* zinc-blende HgSe (F-43m), +1.2% biaxial strain in the (001) plane: PET-OMat-S (machine-learned potential) (remark: without LO-TO splitting) highest phonon wavenumber at q = 0 (without LO–TO splitting) 112 cm⁻¹ [observed: unstrained HgSe (F-43m): highest zone-centre phonon = 133 cm⁻¹ (90 K, Raman scattering)]
* IrNiSi (F-43m, cubic): DFT (LDA) V/N 13 Å³/atom
* GaAlNP (Pmm2): PET-OMat-S (machine-learned potential) V/N 15 Å³/atom
* CsCl-type PdAl, -1% (110) biaxial strain: MEAM (force field) V/N 13 Å³/atom
* Mn2NiAuSb2 (R3m, rhombohedral), pressure: 8 GPa: DFT-PBEsol cell parameter a 4.183 Å, lattice parameter c 20.94 Å, mass density 9.563 g/cm³, ⟨d_NN⟩ 2.494 Å, minimum distance from Mn to its nearest neighbors 2.419 Å, maximum first-shell bond length around manganese 2.915 Å
* hcp elemental magnesium (P63/mmc, hexagonal), -0.8% (11-20) biaxial strain: vdW-DF-cx V/N 23 Å³/atom [observed: unstrained Mg (P63/mmc): volume = 23.24 Å³/atom (diffraction)]
* Ti3HfCN3 (Amm2, orthorhombic): DFT-PBE maximum first-shell bond length around nitrogen 2.224 Å
* BaPbHf2O6 (P4/mmm): MACE-MPA-0 (machine-learned potential) formation energy from the elements -3.1 eV atom⁻¹
* magnesium ditantalate (MgTa2O6) (P42/mnm, tetragonal), pressure: 4 GPa: revPBE calculated bandgap energy 3.0 eV [observed: MgTa2O6 (P42/mnm) at ambient pressure: band gap = 4.28 eV (absorption edge in optical transmission)]
* MoSSe, ultrathin sheet, lattice fixed to that of ZrSSe: DFT-HSE06 (remark: doubtful: this k-mesh is coarse for a metal) WF 5.9 eV
* YScSi2O7 (C2, monoclinic): SevenNet-0 (machine-learned potential) formation energy from the elements -3.2 eV atom⁻¹
* VPtNi (C2/c), +2.4% biaxial strain in the (001) plane: DFT-PBE density of states within about 0.2 eV of the Fermi energy 0.781 states/eV per atom
* thallium gallium ditelluride (TlGaTe2), ultrathin sheet, -1.5% in-plane uniaxial strain perpendicular to the shortest lattice vector: PET-OMat-S+D3(BJ) (machine-learned potential) strain energy 1.129 meV atom⁻¹, in-plane uniaxial stress (+ tensile, − compressive) -0.617 N/m
* PbZr3O4F6 (Fm-3m), at 16 GPa: PET-OMAD-S (machine-learned potential) wavenumber of the lowest-lying optical phonon at the Brillouin zone centre (negative if imaginary) 72.47 cm⁻¹
* ordered Ge0.25Si0.75 (P3m1, trigonal), ε_[0001] = -1.6%, uniaxial: Tersoff (force field) wavenumber of the lowest-lying optical phonon at the Brillouin zone centre (negative if imaginary) 140.3 cm⁻¹
* defect chalcopyrite zinc indium selenide, +2% (001) biaxial strain: PET-OMAD-S (machine-learned potential) strain energy 2.929 meV atom⁻¹, mean in-plane stress σ_∥ (positive = tensile) 0.867 GPa
* CdGa2O4 (Cc): DFT-PBEsol average electron effective mass 0.20 m0
* ordered In0.5Ga1.5O3 (R3, rhombohedral), +1.5% (0001) biaxial strain: DFT (LDA) V/N 10 Å³/atom
* Fe3TeO6 (R3, rhombohedral): DFT-PBE cell parameter a 5.294 Å, lattice parameter c 14.03 Å, mass density 5.721 g/cm³, ⟨d_NN⟩ 2.008 Å, minimum distance from Fe to its nearest neighbors 1.957 Å, maximum first-shell bond length around iron 2.156 Å
* CdPtSe2 (P-3m1, trigonal): DFT-PBE formation energy from the elements -0.2 eV atom⁻¹
* RhCo2 (P-3m1): r2SCAN+rVV10 (remark: doubtful: it includes the strain energy of another functional's geometry) formation energy from the elements 0.1 eV atom⁻¹
* CaCu2O2 (I41/amd), -0.8% uniaxial strain along [110]: DFT (LDA) strain energy 0.172 meV atom⁻¹, axial stress under uniaxial loading (tensile positive) -0.568 GPa
* Mg2CdZnO4 (P3m1, trigonal): DFT (LDA) (remark: doubtful) average high-frequency dielectric constant 4.229
* SiO2 (P6222): DFT-PBEsol cell parameter a 5.072 Å, lattice parameter c 5.552 Å, mass density 2.420 g/cm³, ⟨d_NN⟩ 1.613 Å, minimum distance from Si to its nearest neighbors 1.613 Å, maximum first-shell bond length around silicon 1.613 Å [observed: a = 5.01, c = 5.446 Å (β-quartz), density = 2.53 g/cm³ (β-quartz)]
* H-phase Ti2AlN: DFT-PBEsol cell parameter a 2.965 Å, lattice parameter c 13.52 Å, mass density 4.412 g/cm³, ⟨d_NN⟩ 2.250 Å, minimum distance from N to its nearest neighbors 2.063 Å, maximum first-shell bond length around nitrogen 2.063 Å [observed: a = 2.989, c = 13.614 Å (powder), density = 4.31 g/cm³ (H phase, 298 K, from X-ray lattice parameters)]
* SrZrN2 (R-3m), -1.6% biaxial strain in the (0001) plane: BLYP strain energy 8.568 meV atom⁻¹, mean in-plane stress σ_∥ (positive = tensile) -5.790 GPa
* strontium hafnium selenide (SrHfSe3) (P4mm, tetragonal): DFT-PBEsol (remark: doubtful: the gap is so narrow that the bands may be inverted) average electron effective mass 0.21 m0
* Al3P2As (P3m1, trigonal), +1.5% [0001] uniaxial strain, lateral dimensions fixed: GW (G0W0 from PBE) calculated bandgap energy 1.9 eV
* 2H-gallium(III) antimonide: DFT (LDA) V/N 28 Å³/atom
* L10 MnGa (P4/mmm), +0.5% biaxial strain in the (001) plane: DFT-PBEsol density of states within about 0.2 eV of the Fermi energy 0.465 states/eV per atom, ⟨v_F⟩ 5.214 10⁵ m/s, near-E_F spin polarization -27.73 %, maximum local spin moment 2.375 μ_B, strain energy 0.432 meV atom⁻¹, mean in-plane stress σ_∥ (positive = tensile) 1.155 GPa
* Sr5Si3 (I4/mcm, tetragonal): PET-OMat-S (machine-learned potential) V/N 33 Å³/atom [observed: volume = 32.17 Å³/atom (298 K, diffraction)]
* NaCl-type indium monophosphide: GFN1-xTB (tight binding) V/N 20 Å³/atom [observed: InP (F-43m): volume = 25.41 Å³/atom (diffraction)]